[PBE+D3(BJ)] VSnS4 (P2/m), sheet, 2 layers (remark: doubtful: the cells may differ in a second way, such as a distortion that only some of them made, so their differences needn't come from the stated change): cleavage energy = 0.4 J/m2
[DFT-PBEsol] hexagonal Ge3N8Sn3 (P-6), C_N defect (next to 3 Sn), 1 in 16 (remark: doubtful): cell spin magnetic moment = 0.500 Bohr magnetons, largest atomic spin magnetic moment = 0.225 Bohr magnetons
[DFT-PBEsol] Cd4S2SeTe (Cm) (remark: without LO-TO splitting): highest-frequency Γ mode without LO–TO splitting = 267 cm^-1
[DFT (LDA)] LiFeAs, (100) film, about 8 Å thick, with Na for the outermost Li: electronic DOS in a window of about ±0.2 eV centered on the Fermi energy = 0.632 states/eV per atom, spin polarization near the Fermi level = -27.64 %, largest atomic spin magnetic moment = 1.819 Bohr magnetons
[PET-OMAD-S (machine-learned potential)] IrAl3 (P63/mmc), (11-20) surface, 6.4 Å film: surface formation energy = 1.4 J/m2
[DFT-PBE] hexagonal N3TaW2 (P-62c): volume per atom = 11 Å³ per atom
[DFT-r2SCAN] In3Ga3PAs5 (R3), Pb substituting for In (site 3 of 3), 1 in 12 (remark: doubtful: it includes the strain energy of another functional's geometry): substitution energy E_sub = 1.5 eV
[DFT-PBE] CdSnF6 (R-3), Sb substituting for Sn, under +3% of biaxial strain in the (0001) plane, 1 in 4: calculated largest energy gap near the Fermi level = 2.837 eV, calculated E_gap (HOMO-LUMO) = 0.000 eV
[DFT-PBEsol] shandite-type Ni3S2Sn2, As_Sn defect (8-fold site), 12.5% As (remark: doubtful): electronic DOS in a window of about ±0.4 eV centered on the Fermi energy = 0.472 states/eV per atom
[HSE06+D3(BJ)] monoclinic AlGaIn2N4 (Pm): calculated largest energy gap near the Fermi level = 1.883 eV, calculated E_gap (HOMO-LUMO) = 1.883 eV
[DFT-PBE] alpha-PtTi, neutral Pt_Ti defect, 32-atom cell: electronic DOS in a window of about ±0.4 eV centered on the Fermi energy = 0.973 states/eV per atom
[PET-OMat-S (machine-learned potential)] trigonal Al2B2N3P (P3m1): volume per atom = 10 Å³ per atom
[optB88-vdW] (100) marcasite-type CuSe2 surface, 12.4 Å film: electronic DOS in a window of about ±0.2 eV centered on the Fermi energy = 0.480 states/eV per atom
[DFT-PBE] MnP-type PW (Pnma): unit-cell edge length a = 5.755 angstrom, lattice constant b = 3.270 angstrom, c = 6.251 angstrom, ρ = 12.13 g/cm^3, avg. NN distance rNN = 2.474 angstrom, minimum atomic pair distance r_min = 2.474 angstrom; vs experimental value: a = 5.722, b = 3.243, c = 6.211 Å (MnP-type orthorhombic, 300 K, Pnma setting, powder X-ray diffraction, on the paper's own axes), density = 12.06 g/cm³ (MnP type, direct density measurement)
[DFT-PBE] (100) orthorhombic In2STe surface (Pmn21), 8.5 Å film: surface formation energy = 0.3 J/m2
[PET-OMAD-S+D3(BJ) (machine-learned potential)] Al2PAs (R3m), (11-20) surface, 9.9 Å film: surface formation energy = 1.2 J/m2
[SevenNet-0 (machine-learned potential)] rhombohedral Co2GeLa (R-3m) (remark: without LO-TO splitting): highest-frequency Γ mode without LO–TO splitting = 247 cm^-1
[AM05] full-Heusler AlRu2Ti (remark: doubtful): electronic DOS in a window of about ±0.4 eV centered on the Fermi energy = 0.735 states/eV per atom
[DFT-PBEsol] CsCl-type FeTi: unit-cell edge length a = 2.917 angstrom, ρ = 6.942 g/cm^3, avg. NN distance rNN = 2.526 angstrom, minimum atomic pair distance r_min = 2.526 angstrom; vs experimental value: a = 2.979 Å, density = 6.5 g/cm³ (298 K, as-cast)
[PET-OMat-S (machine-learned potential)] zinc-blende GeSi, neutral Si_Ge defect, 54-atom cell, Ge-rich: formation energy E_f = -0.1 eV
[PBE0@PBE] cubic BiF6K (Ia-3) (remark: doubtful): calculated largest energy gap near the Fermi level = 5.779 eV
[MS2] Si8Ge7Sn (Cm), neutral Si vacancy (site 2 of 8), 48-atom cell (remark: doubtful): cell spin magnetic moment = 0.222 Bohr magnetons, largest atomic spin magnetic moment = 0.040 Bohr magnetons
[DFT-PBE] orthorhombic CoNi3Si8 (Cmmm), Cu_Ni defect (site 1 of 2), 1 in 6: electronic DOS in a window of about ±0.4 eV centered on the Fermi energy = 0.270 states/eV per atom
[DFT-PBEsol] ferroelectric LiO3Ta (R3c), neutral Ta_Li defect, 40-atom cell: mean outward NN displacement Δr around the defect = 0.006 angstrom, largest atomic shift in the host crystal = 0.176 angstrom
[PBE+D3(BJ)] WTeS (C2/m), sheet, 1 layer: ionization energy = 4.8 eV
[DFT-PBE] orthorhombic K2PtS2 (Immm) (remark: doubtful: it includes the strain energy of another functional's geometry): ΔEf = -0.9 eV per atom
[DFT-PBE] (100) orthorhombic CdPt2Sr2 surface (Immm), 6.8 Å film (remark: doubtful): electronic DOS in a window of about ±0.2 eV centered on the Fermi energy = 0.345 states/eV per atom
[DFT-PBEsol] trigonal MoNTi (P3m1), neutral Vac_Ti defect, 27-atom cell, from the pure elements: formation energy E_f = 4.0 eV
[PBE+D3] rhombohedral Bi2Se3, ultrathin sheet, 2 layers: ionization energy = 5.6 eV
[DFT (LDA)] 2H graphite (C), neutral Vac_C defect (site 2 of 2), 48-atom cell, from the pure elements (remark: doubtful): formation energy E_f = 8.2 eV
[DFT-PBEsol] monoclinic GeNiRuSi (P21): ΔEf = -0.5 eV per atom
[DFT-PBE] (100) monoclinic Ta2TiW3 surface (P2/m), 8.4 Å film: electronic DOS in a window of about ±0.2 eV centered on the Fermi energy = 1.134 states/eV per atom